Simulation summary

Crystal; Space group; Case; Functional; Remark; Result; measured
rutile VO2; P42/mnm; no spin; WC; -; "DOS near EF (about ±0.4 eV) 0.759 states/eV per atom; energy relative to the ferromagnetically initialized configuration 76.22 meV per V atom"; -
AgRe₂; Cmmm; -; r²SCAN; -; formation enthalpy 0.66 eV atom⁻¹; -
ordered Na₀.₅Li₀.₅TaO₃; R3; uniaxial [112̄0] strain of -4.5%, laterally clamped; GGA-PBE; -; "mean nearest-neighbour distance 1.967 Å; minimum first-shell distance around O 1.906 Å; d_max from O to its first coordination shell 2.274 Å"; -
ordered CsGeCl₁.₅Br₁.₅; Cm; -; DFT-LDA; without LO-TO splitting; maximum zone-center phonon frequency (no LO-TO splitting) 221 cm⁻¹; -
ordered Si₀.₅Ge₀.₅; P3m1; -; HSE; -; calculated VBM–CBM gap 0.98 eV; Si0.5Ge0.5 (alloy, amorphous): optical gap 1.45 eV (film, hydrogenated a-Si,Ge:H, about 50 at.% Ge, glow discharge, Tauc plot)
PbSSeZn; P3m1; uniaxial [11̄00] strain of +1.5%, laterally clamped; vdW-DF2; doubtful: the gap is so narrow that the bands may be inverted; effective mass of electrons 0.15 m_e; -
AlB₂Fe₂ MAB phase; -; -; GGA-PBE; -; calculated VBM–CBM gap 0.00 eV; band gap 0 eV (metallic, no gap)
Co₂Mo₂NiSi₄; P3m1; +1.5% equibiaxial strain in (0001); GGA-PBE; -; DOS near EF (about ±0.2 eV) 0.597 states/eV per atom; -
rock-salt TiN; Fm-3m; -; r²SCAN; -; "DOS near EF (about ±0.2 eV) 0.411 states/eV per atom; ⟨vF⟩ 7.249 10⁵ m/s; G_VRH 201.8 GPa; VRH-averaged elastic modulus E 494.6 GPa; c11 621.5 GPa; c12 139.6 GPa"; shear modulus 176.2 GPa, Young's modulus 440 GPa, C11 625 GPa (cubic), C12 165 GPa (cubic)
3R-S₂W; R3m; strained +3.6% in shear between [11̄00] and [0001]; DFT-LDA; without LO-TO splitting; maximum zone-center phonon frequency (no LO-TO splitting) 440 cm⁻¹; S2W (P63/mmc): highest zone-centre phonon 438 cm⁻¹ (at 300 K, by infrared reflectance, on a pressed pellet)
HfO₈SiTiZr; I4̄m2; +1.6% equibiaxial strain in (001); GGA-PBE; -; perpendicular strain ε⊥ along the (001) normal -1.000 %; -
HfNb₂O₈V; Cmmm; -; optB86b-vdW; -; "spin polarization P close to the Fermi level 61.16 %; largest atomic spin magnetic moment 1.755 μB"; -
AlAs₂B; R3m; keeping the GaBAs₂ lattice; r²SCAN; -; minimum optical phonon frequency ω_min at the Γ point (imaginary modes negative) 94.51 cm⁻¹; -
β-Li₃O₄P; -; +1.6% axial strain in the [001] direction; MACE-MPA-0 (machine-learned potential); -; cell volume per atom 10.3 Å³/atom; unstrained Li3O4P (Pmn21): volume 9.72 Å³/atom (diffraction)
BaFe₂HfO₆; R3; -; r²SCAN; -; largest atomic spin magnetic moment 3.981 μB; -
AlB3N4; P-6m2; -; DFT-LDA; -; cell volume per atom 10.4 Å³/atom; -